In3PSb2 (space group Imm2, No. 44) by DFT (LDA) => B0 53 GPa
Lu2Hf2O7 pyrochlore by SevenNet-0 (machine-learned potential) => B0 181 GPa
NaNdS2 (space group R-3m, No. 166) by DFT-PBE => mean atomic volume 24.5 Å³ per atom
HfZrS4 (space group P21/c, No. 14) by DFT-PBEsol => min. NN distance for Zr 2.513 angstrom
TiSn3S8 (space group R-3m, No. 166), +3% uniaxial deformation along [11-20] by DFT-HSE06 => theoretical min. direct gap 1.230 eV
Na3BS3 (space group C2/c, No. 15) by DFT-PBEsol => lattice constant a 11.71 angstrom, unit-cell parameter b 6.598 angstrom, unit cell dimension c 8.300 angstrom, ρ_calc 2.058 g/cc, mean NN distance 2.243 angstrom, cell angle beta (conventional cell) 117.7 °; vs expt.: a = 11.853, b = 6.664, c = 8.406 Å (on the paper's own axes)
TiNiSi (space group F-43m, No. 216) by DFT-PBEsol => theoretical E_gap 0.78 eV
TaNb5P6 (space group Imm2, No. 44), (010)-plane biaxial strain: -1.2% by PET-OMAD-S (machine-learned potential) => mean atomic volume 15.4 Å³ per atom